Simulation summary

[r2SCAN] L12 YAl3 [Pm-3m]: enthalpy of formation = -0.5 eV per atom [observed: YAl3 (P63/mmc): formation enthalpy -185.6 kJ/mol (Calvet calorimetry)]
[HLE17] Ga5As3Se3 [Pmm2]: calculated bandgap energy = 0.7 eV [observed: Ga2.5As1.5Se1.5 (alloy, sphalerite, F-43m): band gap 1.6 eV (conductivity and Hall vs temperature)]
[r2SCAN] HfAgGe [P-6m2, no. 187]: average volume per atom = 18 Å³/atom
[PBEsol] Ba2AuCu [R3m, no. 160]: enthalpy of formation = -0.4 eV per atom
[r2SCAN] SnSbO2I [I4mm]: electron band mass = 0.30 m_e
[r2SCAN] BaCu2P2 [I4/mmm, no. 139]: electron-phonon resistivity at 300 K = 26 μΩ·cm
[r2SCAN] InAl4Sb5 [Cm, no. 8]: average volume per atom = 30 Å³/atom
[PET-OMAD-S (machine-learned potential)] Al2H5F [C2, no. 5]: compression modulus = 31 GPa
[GW (G0W0 from r2SCAN)] 27R-SiC [R3m], -1.5% uniaxial strain along [1-100]: calculated bandgap energy = 2.6 eV [observed: unstrained SiC (phase not stated): band gap 3.0 eV (indirect, at low temperature)]
[HSE06] Ca2CrSbO6 [C2/m, no. 12]: enthalpy of formation = -2.4 eV per atom
[LDA] 2H-MoTe2, uniaxial strain ∥ [0001]: -1.5%: σ_uniaxial (tensile > 0) = -0.897 GPa
[BLYP] Y2In2Se [R-3m, no. 166]: calculated bandgap energy = 0.0 eV